- wurtzite GaP (P6$_{3}$mc, hexagonal), applied [0001]–[11$\bar{2}$0] shear of +1.8%: PBE0 calculated E$_{g}$ 2.86 eV [measured: GaP (wurtzite, P63mc): band gap 2.13 eV (nanostructure, 4 K)]
- MgIn2O4 (Fd-3m), on the lattice of CdIn2O4: LDA calculated E$_{g}$ 1.56 eV
- MgScAlO4 (R3m), +1% biaxial strain in the (0001) plane: PBEsol calculated E$_{g}$ 4.11 eV
- PbRu$_{2}$SnO$_{6}$ (P4/mmm, tetragonal), P = 4 GPa: PBEsol calculated E$_{g}$ 0.00 eV
- KYS$_{2}$ (R$\bar{3}$m, rhombohedral): GW (G₀W₀@PBE) calculated E$_{g}$ 3.85 eV [measured: KYS2 (R-3m): band gap 4.01 eV (doped, band edge in photoluminescence excitation)]
- Sc$_{3}$AlN$_{4}$ (Cmmm, orthorhombic), [001] axis strained by +2%, remaining dimensions unchanged: HSE06 calculated E$_{g}$ 1.23 eV
- pyrargyrite Ag3SbS3 (R3c), -2.4% biaxial strain in the (0001) plane, other dimensions held: HSE06@PBE calculated E$_{g}$ 0.93 eV [measured: unstrained Ag3SbS3 (R3c): band gap 1.77 eV (single crystal, thermal gap from intrinsic conductivity, conductivity vs temperature)]
- ZrSnSe$_{4}$, two-dimensional (2D) nanosheet, in-plane strain: +1.5%, biaxial: r2SCAN (remark: doubtful: so small a gap may close between the k-points) calculated E$_{g}$ 0.08 eV
- Sr2InTaO6 (C2/m), +1% biaxial strain in the (100) plane: HSE06@PBE calculated E$_{g}$ 5.52 eV [measured: unstrained Sr2InTaO6 (P21/c): band gap 3.84 eV (powder, diffuse reflectance)]
- Pb$_{4}$S$_{3}$Se (R$\bar{3}$m, rhombohedral), biaxial ε$_{∥}$ = -3%, (0001) plane: PBE0 calculated E$_{g}$ 0.63 eV
- Bi$_{5}$Sb$_{3}$ (R3m, rhombohedral), P = 1.5 GPa: r2SCAN+rVV10 calculated E$_{g}$ 0.00 eV
- ScInGa2N4 (Pm), +4.5% uniaxial strain along [100]: GLLB-SC calculated E$_{g}$ 2.27 eV
- TaN (I4$_{1}$md, tetragonal), -1.5% biaxial strain parallel to (110), zero out-of-plane strain: PBEsol0 calculated E$_{g}$ 1.52 eV [measured: unstrained TaN (ε, hexagonal, P-62m): band gap 0 eV (a metal, no gap)]
- Ag2TaNbO6 (R3): PBEsol calculated E$_{g}$ 1.61 eV
- δ-WN (P-6m2), at 10 GPa: PBEsol calculated E$_{g}$ 0.00 eV
- Ru3Ir2NiCu2 (C222): WC calculated E$_{g}$ 0.00 eV
- PbZrN$_{2}$ (P3m1, trigonal), P = 6 GPa: HSEsol calculated E$_{g}$ 0.98 eV
- HfTiSi$_{2}$O$_{8}$ (I$\bar{4}$m2, tetragonal), biaxial ε$_{∥}$ = +2.4%, (001) plane: PBEsol calculated E$_{g}$ 2.35 eV
- CdZnTe$_{2}$ (P3m1, trigonal), uniaxially strained by +1.5% along [11$\bar{2}$0]: PBE0@PBE calculated E$_{g}$ 2.22 eV
- InI$_{3}$, two-dimensional (2D) nanosheet: HSE06+D3(BJ) calculated E$_{g}$ 2.77 eV
- TiNbMo2 (Imm2), +1.6% uniaxial strain along [100], other dimensions held: PBE calculated E$_{g}$ 0.00 eV
- SnSi11 (Cm), -0.75% uniaxial strain along [001]: LDA calculated E$_{g}$ 0.33 eV
- Sc2InAlO6 (P-6m2), at 16 GPa: GW (G₀W₀@PBEsol) calculated E$_{g}$ 4.68 eV
- stannite Cu$_{2}$CoGeS$_{4}$: PBE (remark: not the ground state) calculated E$_{g}$ 0.00 eV
- Hf$_{2}$GeSiS$_{2}$ (P$\bar{4}$m2, tetragonal): r2SCAN calculated E$_{g}$ 0.00 eV
- WGeSi (Cmcm, orthorhombic), uniaxially strained by -1.6% along [100]: WC calculated E$_{g}$ 0.00 eV
- GeSi$_{5}$N$_{8}$ (Pm, monoclinic): GLLB-SC calculated E$_{g}$ 6.06 eV
- HfMoO$_{5}$ (I4mm, tetragonal), using the VMoO$_{5}$ cell parameters: PBEsol calculated E$_{g}$ 1.01 eV
- RuPtPdNi (Pmmm, orthorhombic), using the FePtPdNi cell parameters: vdW-DF-cx calculated E$_{g}$ 0.00 eV
- Nb$_{2}$WMoSe$_{8}$ (Pmm2, orthorhombic), uniaxially strained by -1.5% along [001]: r2SCAN+D3(BJ) calculated E$_{g}$ 0.00 eV
- fluorite-type RuO$_{2}$: PBE calculated E$_{g}$ 0.64 eV [measured: RuO2 (phase not stated): band gap 0 eV (metallic, no gap)]
- Zn$_{3}$S$_{2}$Se (Imm2, orthorhombic), biaxial ε$_{∥}$ = -1%, (010) plane: PBE0@PBE calculated E$_{g}$ 3.66 eV